AgNb3O8 (Ibam): calculated and measured properties

Volume
- lab: 11.16 Å³/atom (diffraction)
- calculated, DFT (r2SCAN): 11.25 Å³/atom